Cl3F (Cmc21, #36), at 2 GPa by DSH -> calculated band gap 5.95 eV
TiRuNiAl (F-43m, #216) by HISS -> calculated band gap 0.00 eV
InAl2SbAs2 (P3m1) by r2SCAN0 -> calculated band gap 1.92 eV
MoTiSi3C5 (P3m1, #156) by optB88-vdW -> calculated band gap 0.00 eV
Ga7As3Sb4 (R3m, #160), at the lattice parameters of In7As3Sb4 by HSE06 hybrid DFT -> calculated band gap 0.00 eV
Ti5VC6 (P-3m1, #164) by HSE06 hybrid DFT -> calculated band gap 0.00 eV
In6P4SbAs (Cm, #8), (010) in-plane biaxial strain of -1.5% by EV93 -> calculated band gap 0.42 eV
AlBNAs (R3m, #160) by revM11 -> calculated band gap 5.57 eV
Sc6AlGaSi4 (C2/m, #12), (001) in-plane biaxial strain of +1.6% by WC -> calculated band gap 0.00 eV
hafnium disulfide (HfS2) (I4/m, #87), at the lattice parameters of TiS2 by HISS -> calculated band gap 1.54 eV [observed: unstrained HfS2 (phase not stated): band gap 1.96 eV (single crystal, 298 K, indirect, E perpendicular to c, optical transmission)]
lead bromide (PbBr2) (Fm-3m, #225) by rSCAN -> calculated band gap 3.10 eV [observed: PbBr2 (Pnma): optical gap 3.93 eV (8 K, two-photon excitation spectroscopy)]
Si4Ge3Sn (P3m1) by HSE06 hybrid DFT -> calculated band gap 0.40 eV
KNaN2Cl (C2/m, #12) by HSE06 hybrid DFT -> calculated band gap 0.00 eV
Ca2Pd3Sn2 (R3m, #160) by DFT (PBEsol) -> calculated band gap 0.00 eV
aluminum monoxycarbide (Al2CO) (R-3m, #166), (10-10) in-plane biaxial strain of +1.5% by HSE06 hybrid DFT -> calculated band gap 1.54 eV
RbLiHgTe2 (Cmme) by HISS+SOC -> calculated band gap 2.40 eV
PtPdSe4 (P-1, #2) by HSE06+D3(BJ) -> calculated band gap 0.00 eV
MgHgGe2As4 (I-4, #82) by HSE06 hybrid DFT -> calculated band gap 0.64 eV
ordered Mg0.25Cd0.75S (P-43m, #215) by WC -> calculated band gap 1.47 eV
HfTi5Fe4Ni2 (I4/mmm, #139) by DFT-LDA -> calculated band gap 0.00 eV
ScAgCr2O8 (I-4m2, #119), at 5 GPa by LDA+U -> calculated band gap 0.70 eV
β-sodium azide by DD-r2SCANH -> calculated band gap 7.86 eV
MgCN2 (R-3m) by DFT (PBEsol) -> calculated band gap 3.64 eV
rhombohedral barium titanate by DFT (PBEsol) -> calculated band gap 2.24 eV [observed: BaTiO3 (tetragonal, P4mm): band gap 3.3 eV]
RuMoCN (Amm2, #38) by r2SCAN meta-GGA -> calculated band gap 0.00 eV
AgScGeS4 (I-4, #82) by mBJ -> calculated band gap 2.10 eV
WHfSe3Te (P3m1, #156) by rVV10 -> calculated band gap 0.00 eV
SrLaZnNbO6 (P1, #1) by MGGAC -> calculated band gap 3.78 eV
Ti2Pt3 (I4/mmm, #139) by r2SCAN meta-GGA -> calculated band gap 0.00 eV
NaBeSb (P63/mmc) by HSE06 hybrid DFT -> calculated band gap 1.49 eV
ZnPbF6 (R-3) by GW (G0W0 from HSE06) -> calculated band gap 4.15 eV
ordered Mg0.8Hg0.2Te (R3m, #160) by DFT (PBEsol) -> calculated band gap 0.76 eV